First-principles data

compound	symmetry	case	theory	remark	result	experimental value
PdNiGeSi	No. 31	-	vdW-DF2	-	N(E) within ~0.2 eV of EF 0.263 states/eV per atom	-
Ti2NbTa2C5	No. 160	+1% (10-10) biaxial strain	DFT-PBE	-	N(E) within ~0.2 eV of EF 0.314 states/eV per atom; energy relative to the unstrained structure 4.023 meV/atom; average in-plane stress (tensile positive) 5.962 GPa	-
TaNbO4	No. 65	at 6 gigapascals	DFT-PBEsol	-	N(E) within ~0.2 eV of EF 0.448 states/eV per atom	-
VSi2 (vanadium disilicide)	No. 139	-	DFT (LDA)	-	N(E) within ~0.2 eV of EF 0.399 states/eV per atom; mean magnitude of the group velocity on the Fermi surface 5.035 10⁵ m/s	-
rock-salt titanium nitride	-	+2.4% (111) biaxial strain	SCAN	-	N(E) within ~0.2 eV of EF 0.414 states/eV per atom; mean magnitude of the group velocity on the Fermi surface 7.123 10⁵ m/s	-
bcc vanadium	-	-	DFT (r2SCAN)	-	N(E) within ~0.2 eV of EF 1.666 states/eV per atom; mean magnitude of the group velocity on the Fermi surface 4.132 10⁵ m/s; free-carrier plasma energy averaged over all directions 8.211 eV; orientation-averaged ρλ product 3.511 10⁻¹⁶ Ω m²	plasma energy 5.16 eV (Drude fit by eye to infrared optical constants)
Li6CoBi2	No. 189	-	DFT-PBEsol	doubtful	N(E) within ~0.2 eV of EF 0.636 states/eV per atom	-
Hf3MoN4	No. 44	-	rVV10	-	N(E) within ~0.2 eV of EF 0.359 states/eV per atom	-
CoBC	No. 187	at 1.5 gigapascals	DFT-PBEsol	-	N(E) within ~0.2 eV of EF 1.032 states/eV per atom; mean magnitude of the group velocity on the Fermi surface 1.911 10⁵ m/s; spin polarization around the Fermi energy -86.18 %; largest atomic spin magnetic moment 1.536 μ_B	-
Re3Mn3In2C2	No. 115	-1.5% (001) biaxial strain	DFT-PBEsol	not the ground state	N(E) within ~0.2 eV of EF 0.788 states/eV per atom; spin polarization around the Fermi energy -7.79 %; largest atomic spin magnetic moment 1.863 μ_B; energy relative to the unstrained structure 9.947 meV/atom; average in-plane stress (tensile positive) -8.362 GPa	-
NbSi3C2Ge2	No. 38	-	DFT (r2SCAN)	-	N(E) within ~0.2 eV of EF 0.302 states/eV per atom	-
InF3 (indium fluoride)	No. 225	at the lattice parameters of BiF3	WC	-	N(E) within ~0.2 eV of EF 0.057 states/eV per atom	-
Hf2Zn	No. 139	-	DFT (LDA)	-	N(E) within ~0.2 eV of EF 0.801 states/eV per atom; mean magnitude of the group velocity on the Fermi surface 3.819 10⁵ m/s	-
Hg2CrO4	No. 139	-	DFT-PBE	-	N(E) within ~0.2 eV of EF 0.330 states/eV per atom; spin polarization around the Fermi energy 22.17 %; largest atomic spin magnetic moment 1.062 μ_B	-
TiSi2-type titanium digermanide	-	+0.75% uniaxial deformation along [010]	DFT-PBEsol	-	N(E) within ~0.2 eV of EF 0.360 states/eV per atom; energy relative to the unstrained structure 0.632 meV/atom; uniaxial stress (tension positive) 1.894 GPa	-
CoZnOTe	R3m	+1% biaxial strain in the (0001) plane	DFT-PBE	-	N(E) within ~0.2 eV of EF 0.528 states/eV per atom; mean magnitude of the group velocity on the Fermi surface 2.308 10⁵ m/s; energy relative to the unstrained structure 1.498 meV/atom; average in-plane stress (tensile positive) 1.444 GPa	-